Computed values

Q: What does DFT (PBEsol) give for LiSbSe<sub>2</sub> (P3m1)?
A: The formation energy from the elements is -0.53 eV atom⁻¹.

Q: What does rSCAN give for cobalt monosilicide (CoSi) (P6<sub>3</sub>/mmc)?
A: The formation energy from the elements is 0.26 eV atom⁻¹.
In the lab, CoSi (P213) shows a formation enthalpy of -94.59 kJ/mol (298 K, Knudsen effusion mass spectrometry).